With MACE-MPA-0 (machine-learned potential), we obtain for Sc2HfP2 (Immm) a bulk modulus B0 of 80 GPa.

When SnO2 (phase not stated) is measured, the band gap is 3.5 eV (approximate value, undoped n-type). With DD-RSH-CAM, we obtain for pyrite-type SnO2 (Pa-3) (+1% uniaxial strain along [111]) a calculated VBM–CBM gap of 3.7 eV.

In experiments on unstrained B2S3 (P21/c), the volume is 20.04 Å³/atom (diffraction). With r²SCAN+D3(BJ), we obtain for B2S3 (boron sulfide) (Cmc21, orthorhombic) (+0.5% uniaxial deformation along [100]) a V/N of 14 Å^3/atom.

With r²SCAN+D3(BJ), we obtain for VNIBr3 (P-1, triclinic) (remark: doubtful: it relaxed to a cell whose proportions differ from the given one's by over 8%) a V/N of 29 Å^3/atom.

With HSE06 hybrid DFT, we obtain for Sr2CrNbO6 (C2/m, monoclinic) (+1% uniaxial deformation along [010]) (remark: not the ground state) a net magnetic moment μ of 0.3 μ_B/atom.

Calculations on AlB3N4 (Cm, monoclinic) (-0.8% uniaxial deformation along [100]) with GFN1-xTB (tight binding) (remark: doubtful: it relaxed to a cell whose proportions differ from the given one's by over 8%) yield a calculated VBM–CBM gap of 0.5 eV.

With DFT-LDA, we obtain for LaRuC2 (Amm2) (remark: doubtful: it includes the strain energy of another functional's geometry) an enthalpy of formation of -0.2 eV/atom.

With PET-MAD-S 1.6 (machine-learned potential), we obtain for ordered Ba0.5Ca0.5F2 (Cmcm, orthorhombic) an enthalpy of formation of -4.1 eV/atom.

Calculations on Cu (copper) (Fm-3m, cubic) ((110) biaxial strain, ε = +1%) with HSE12 yield a DOS within ~0.2 eV of EF of 0.209 states/eV per atom and an average band velocity magnitude at EF of 15.55 10⁵ m/s.

Calculations on Cu2Ag (Cmcm, orthorhombic) with MACE-MPA-0 (machine-learned potential) yield an isotropic shear modulus μ (Hill approximation) of 28.18 GPa, an E_VRH of 77.66 GPa, a Poisson's ratio (Hill) of 0.378, a longitudinal wave speed cL in a polycrystal of 3.951 km s⁻¹, an aggregate shear-wave velocity VS of 1.751 km s⁻¹ and a Debye temperature from elastic constants of 243.3 K.

With PET-OMAD-S (machine-learned potential), we obtain for Ag2Ga2S3Se (C2, monoclinic) an enthalpy of formation of -0.5 eV/atom.

Calculations on Ba2YTaO6 (barium yttrium tantalate) (C2/m, monoclinic) with HSE06 hybrid DFT yield a V/N of 15 Å^3/atom.

Calculations on ε-FeSi-type nickel monosilicide (+1.2% uniaxial deformation along [111]) with AM05 yield a DOS within ~0.2 eV of EF of 0.330 states/eV per atom, a strain-induced change in total energy of 1.047 meV per atom and a uniaxial stress (tension positive) of 2.426 GPa.

With DFT (PBEsol), we obtain for CrSi2 (chromium disilicide) (Fddd, orthorhombic) (biaxially strained by +3% in the (001) plane, cell otherwise fixed) a strain-induced change in total energy of 27.48 meV per atom and an avg. in-plane stress (+ = tension) of 11.65 GPa.

With HSE06 hybrid DFT, we obtain for ordered Ga0.6Al0.4Bi (C2, monoclinic) an enthalpy of formation of 0.0 eV/atom.

Calculations on KSbF6 (potassium hexafluoroantimonate) (Fm-3m, cubic) with DD-PBE0 yield a calculated VBM–CBM gap of 13.3 eV.